Calculated properties

According to LDA, Mn2GeS4 (Fd-3m) (remark: doubtful: the result may owe much to the strain of another method's geometry) has a largest spin moment on one atom of 3.873 μB. When Mn2GeS4 (orthorhombic, Pnma) is measured, the ordered moment is 4.7 μB (for Mn, 4.2 K).
At the LDA+U level, the (0001) facet of hexagonal AmCl3 (americium(III) chloride) (#176) (8.2 Å film) shows a largest spin moment on one atom of 5.771 μB.
At the HSE level, orthorhombic AgTmSe2 (#19) shows a largest spin moment on one atom of 1.940 μB.
According to LDA, rhombohedral CrNa3H6 (#148) has a largest spin moment on one atom of 2.816 μB.
According to HSE12, AcCuF6 (R-3m) has a largest spin moment on one atom of 1.263 μB.
According to PBEsol+SOC, a tetragonal VMg4O5(001) slab (#87) (4.2 Å film) (remark: not the ground state) has a largest spin moment on one atom of 2.518 μB and a largest orbital moment on one atom, in size of 0.031 μB.
According to HSEsol, a tetragonal GdRbTe4(100) slab (#125) (6.8 Å film) has a largest spin moment on one atom of 7.093 μB.
According to r²SCAN, a sheet of TiCrCl6 has a largest spin moment on one atom of 3.019 μB.
At the rev-vdW-DF2+U level, tetragonal AlFeLa2O6 (#87) (remark: not the ground state) shows a largest spin moment on one atom of 4.350 μB.
According to r²SCAN, a trigonal TiLiRb2Cl6(10-10) slab (#164) (18.1 Å film) has a largest spin moment on one atom of 0.857 μB.
At the HSE12s level, RuCoPbO6 (P312) shows a largest spin moment on one atom of 1.772 μB.
According to optB88-vdW, a monoclinic PtCoLa2O6(010) slab (#14) (8.7 Å film) has a largest spin moment on one atom of 2.615 μB.
According to AM05, SrMnCr2O8 (P-3) (remark: not the ground state) has a largest spin moment on one atom of 4.115 μB.
According to r²SCAN, tetragonal GaFe2AgTe4 (#121) has a largest spin moment on one atom of 3.342 μB.
According to LDA, a neutral indium vacancy defect (site 2 of 3) in rhombohedral Ga5In3P6As2 (#160) (48-atom cell) has a largest spin moment on one atom of 0.542 μB.
At the rVV10 level, a sheet of CrGaSe3 (Cmc21) (2 layers) shows a largest spin moment on one atom of 2.933 μB.
According to r²SCAN, BaMnPtO6 (P312) has a largest spin moment on one atom of 2.391 μB.
At the LDA+U level, KUO3 (Pm-3m) shows a largest spin moment on one atom of 0.847 μB. Experimentally, it has an ordered moment of 0.2 μB (for U, roughly, at a low temperature, by neutron diffraction, on a powder).
At the PBEsol+D3 level, a free-standing 2D crystal of monoclinic CuB2C8N8 (copper(II) tetracyanoborate) (#12) (2 layers) shows a largest spin moment on one atom of 0.655 μB.
At the HISS level, the (110) facet of triclinic CuV2O6 (copper metavanadate) (#2) (9.6 Å film) shows a largest spin moment on one atom of 0.805 μB.
According to HSE03, the (001) surface of rock-salt CrN (Fm-3m) (18.2 Å film) (remark: not the ground state) has a largest spin moment on one atom of 2.932 μB.
According to PBEsol+SOC, cubic Ba2PoMnO6 (#225) (remark: not the ground state) has a largest spin moment on one atom of 2.760 μB and a largest orbital moment on one atom, in size of 0.032 μB.
According to r²SCAN, tetragonal NiRb2Br5 (#107) has a largest spin moment on one atom of 0.916 μB.
According to LDA, rhombohedral CrRbC2O6 (#148) has a largest spin moment on one atom of 2.994 μB.
At the Hartree-Fock level, monoclinic Al8IrCu7O16 (#10) (far pair) (remark: doubtful: the cells may be in different spin or electronic states, so their differences needn't come from the stated change) shows a largest spin moment on one atom of 1.109 μB.
At the GGA-PBEsol level, huntite-type Al3DyB4O12 shows a largest spin moment on one atom of 4.844 μB.
At the rVV10 level, triclinic FeCl3 (ferric chloride) (#1) shows a largest spin moment on one atom of 3.566 μB. As measured, FeCl3 (R-3) has an ordered moment of 4.3 μB (for Fe, 4.2 K, neutron diffraction).
At the HISS level, a triclinic CuCd2P2O8(001) slab (#2) (13.0 Å film) shows a largest spin moment on one atom of 0.798 μB.
According to r²SCAN, Sb substituting for Se (site 2 of 3) in Ba6SSe5 (C2/m) (1 in 20) (remark: doubtful) has a largest spin moment on one atom of 0.593 μB.
According to r²SCAN, a rhombohedral Mn2MgF6(0001) slab (#148) (5.1 Å film) has a largest spin moment on one atom of 4.441 μB.
According to r²SCAN, an orthorhombic Pt6MnMg5(001) slab (#71) (12.4 Å film) has a largest spin moment on one atom of 4.147 μB.
According to PBEsol+SOC, rhombohedral OsBaF6 (#166) (remark: doubtful: the moment doesn't fit the electron count, so bands are partly filled on this k-mesh) has a largest spin moment on one atom of 1.093 μB and a largest orbital moment on one atom, in size of 0.398 μB.